crystal	space group	functional	result	experiment
(3-2-12) ordered SnTe0.25S0.75 surface	R3, No. 146	r2SCAN+rVV10	surface energy 0.3 J/m^2	-
Cd2SiS4	I-4, No. 82	HSE06 hybrid DFT	calculated direct gap Eg^dir 3.42 eV	-
Ba2MgSe3 (barium magnesium selenide)	Pnma, No. 62	r2SCAN+rVV10	E_f -2.1 eV atom⁻¹	-
Sr4Ti3GeO12	P4/m, No. 83	r2SCAN meta-GGA	D_calc 5.39 g cm⁻³; decomposition energy ΔEd (compound minus competing phases) 6 meV/atom; atomization energy per atom 6.17 eV atom⁻¹	-
NiO (nickel oxide)	P63mc, No. 186	r2SCAN meta-GGA	V/N 11 A^3/atom	NiO (Fm-3m): volume 9.08 Å³/atom (diffraction)
(001) intermetallic Ti2Mo5Bi2 surface	I4/mmm, No. 139	rev-vdW-DF2	surface energy 0.3 J/m^2	-
Hf2TaC3	C2/m	r2SCAN meta-GGA	V/N 12 A^3/atom	-
CaCo2O4 (calcium cobalt oxide)	P2/m, No. 10	HSE06 hybrid DFT	calculated VBM–CBM gap 3.9 eV	-